Computed values

At the DFT-r2SCAN level, Hf₂PdNiSi₄ (Pm) shows a V/N of 15.5 Å³ per atom. According to vdW-DF3-opt2, CsGeO6Br (P312) has a V/N of 16.0 Å³ per atom. At the DFT-HSE06 level, MoNi3 (Pmmn) shows a V/N of 11.4 Å³ per atom. As measured, it has a volume of 11.90 Å³/atom (diffraction). At the DFT-r2SCAN level, Ba₃AsClBr₂ (P4/mmm) shows a V/N of 40.4 Å³ per atom. At the DFT-PBEsol level, Ca₃PdGa₃Ge₂ (P6̄2m) (+3% biaxial strain in the (0001) plane) shows a V/N of 20.6 Å³ per atom. According to HSE06+D3, C10H8N6 (P21) (at 0.5 GPa) has a V/N of 10.1 Å³ per atom. As measured, C10H8N6 (P21) at ambient pressure has a volume of 9.85 Å³/atom (296 K, diffraction). At the r2SCAN+rVV10 level, WSnSSe₂Te (P3m1) shows a V/N of 23.7 Å³ per atom. At the HISS level, PdAu₂InBi (P3m1) shows a V/N of 24.5 Å³ per atom. At the DFT-PBEsol level, PbPd₆Bi (P4/mmm) shows a V/N of 16.6 Å³ per atom. According to DFT-PBEsol, TaPtNi₂ (P4/mmm) has a V/N of 13.2 Å³ per atom. At the DFT-r2SCAN level, MnNi₂ (C2/m) (+1.5% uniaxial strain along [010]) shows a V/N of 11.5 Å³ per atom. At the PET-OMAD-S (machine-learned potential) level, Mg₂Sc₂Pt₃ (R3̄m) (+1.5% biaxial strain in the (0001) plane) shows a V/N of 18.6 Å³ per atom. At the DFT (LDA) level, Ag₆Si (P4/mmm) shows a V/N of 16.5 Å³ per atom. According to DFT-HSE06, Sr₅S₄Se (C2/m) has a V/N of 28.2 Å³ per atom. At the rMS-RPBEl level, tungsten diboride (R3̄m) shows a V/N of 9.2 Å³ per atom. In the lab, WB2 (P6/mmm) shows a volume of 8.03 Å³/atom (diffraction). According to PET-OMat-S (machine-learned potential), chalcopyrite AgTlTe₂ has a V/N of 36.4 Å³ per atom. In the lab, AgTlTe2 (I-4m2) shows a volume of 29.23 Å³/atom (diffraction). According to Vashishta (force field), high tridymite (silicon(IV) oxide) has a V/N of 17.1 Å³ per atom. Experimentally, SiO2 (P63/mmc) has a volume of 15.23 Å³/atom (diffraction). According to DFT-PBEsol, NbCo₂Ag (Pm3̄m) has a V/N of 13.5 Å³ per atom. According to DFT-PBEsol, RbSiO (I4/mmm) has a V/N of 25.3 Å³ per atom. According to vdW-DF, NbRuIrCu (Pmmm) (+1.2% biaxial strain in the (001) plane) has a V/N of 15.2 Å³ per atom. At the DFT-r2SCAN level, In₅Ga₂ScN₈ (P3m1) shows a V/N of 14.4 Å³ per atom. According to DFT (LDA), TiGe (Cmmm) has a V/N of 15.1 Å³ per atom. At the DFT-PBEsol level, Rb5AgAs2 (R-3m) shows a V/N of 35.3 Å³ per atom. According to DFT-r2SCAN, Cd₃Hg₂Se₅ (R3m) has a V/N of 29.2 Å³ per atom.